[SevenNet-0 (machine-learned potential)] Ag-Ni-Al compound AgNiAl (I4mm, no. 107), (110) face, 6.4 Å film: surface formation energy = 1.3 J/m2
[HSE06@PBE] BBe₂F₂O₃Rb (R32, no. 155): theoretical max. energy gap near EF = 7.929 eV, theoretical E_gap (HOMO-LUMO) = 7.929 eV; vs observed: optical gap = 7.75 eV (UV absorption edge)
[PET-OMat-S (machine-learned potential)] Ni-Pd compound NiPd₃ (Pm3̄m, no. 221): bulk modulus B = 158 GPa
[r2SCAN meta-GGA] C₆Si₅Sn (Cm, no. 8): electron band mass = 0.30 m_e
[DFT (PBE)] SiSn (R3m, no. 160): near-Fermi-level density of states (DOS, window half-width ≈ 0.4 eV) = 0.102 states/eV per atom
[HSE06@PBE] gallium aluminum nitride (GaAlN₂) (R3̄m, no. 166), (112̄0) face, 8.9 Å film: theoretical minimum direct band gap = 1.445 eV
[DFT (PBEsol)] tantalum molybdenum carbide (Ta₅MoC₆) (C2/m, no. 12), (100) face, 4.7 Å film: WF = 4.3 eV
[DFT (PBE)] SnPbGe2Si16 (Pm): energy of mixing ΔE_mix (reference states: SnGeSi₈ and PbGeSi₈, both in space group R3m) = 0.320 meV/atom
[r2SCAN meta-GGA] cubic silver(I) oxide (Pn3̄m, no. 224), (111) face, 13.6 Å film: theoretical energy gap = 0.5 eV; vs observed: bulk Ag2O (Pn-3m): band gap = 1.2 eV
[HSE06 hybrid DFT] GeO₄Si (Cmmm, no. 65): theoretical energy gap = 5.1 eV
[r²SCAN+rVV10] chalcopyrite As₂BeSn, (110) face, 11.9 Å film: VBM depth below vacuum = 5.2 eV
[DFT-LDA] GeN₄Si₂ (P2₁/m, no. 11), (010) face, 4.4 Å film: theoretical minimum direct band gap = 0.702 eV
[DFT (PBE)] Al2BN3 (Cmc21), (100) surface, 8.9 Å film: theoretical energy gap = 2.7 eV
[PBE+D3(BJ)] Bi₂S₃Sb₂Se₃ (Cm, no. 8): cell volume per atom = 26 Å³ per atom
[r2SCAN meta-GGA] Na-Sn-Bi compound NaSnBi₂ (P4/mmm, no. 123): mass per unit volume = 8.043 g/cc, average nearest-neighbor distance ⟨dNN⟩ = 3.420 Å, mean bond length at the Sn site for 12-fold coordination = 3.445 Å, mean bond length at the Bi site for 12-fold coordination = 3.445 Å
[HSE06 hybrid DFT] hafnium palladium silicide (HfPdSi), (001) film, about 11 Å thick: WF = 3.8 eV
[MACE-MPA-0 (machine-learned potential)] tin lead oxide (Sn₉Pb₃O₁₆) (C222, no. 21): polycrystalline shear wave velocity = 1.544 km s⁻¹, ΘD (elastic) = 195.9 K
[HSE06@PBE] SSeW (P3̄m1, no. 164), neutral V_S center, under +1.5% of biaxial strain in the (0001) plane (on the ordered crystal's own axes), 24-atom cell: theoretical max. energy gap near EF = 0.834 eV, theoretical E_gap (HOMO-LUMO) = 0.834 eV; vs observed: SSeW (P3m1): optical gap = 1.84 eV (film, 1 layer, photoluminescence band centre)
[DFT (PBEsol)] lanthanum scandium oxide (La₃ScO₆) (R3, no. 146): cell volume per atom = 15 Å³ per atom
[DFT-LDA] GeSTe₃ (Cm, no. 8), sheet, 2 layers (remark: doubtful): WF = 5.2 eV
[LDA+SOC] Ag-Al compound AgAl (R3̄m, no. 166), neutral V_Al center, 32-atom cell, Al-rich (remark: doubtful: it includes the strain energy of another functional's geometry): formation energy E_f = 1.0 eV
[optB86b-vdW] Fe-Ni compound Fe₃Ni (Cmmm, no. 65), (010) face, 5.8 Å film: near-Fermi-level density of states (DOS, window half-width ≈ 0.2 eV) = 0.933 states/eV per atom, spin polarisation in the vicinity of the Fermi level = -55.61 %, largest atomic spin magnetic moment = 2.752 μB
[DFT (PBEsol)] GeO₈Si₃ (C2, no. 5), Sb_Si center (site 2 of 2), 1 in 6 (remark: doubtful): atomic volume change ΔΩ/Ω0 = 5.598 %
[DFT (PBE)] magnesium cadmium zinc oxide (MgCdZn₂O₄) (Amm2, no. 38): theoretical minimum direct band gap = 0.756 eV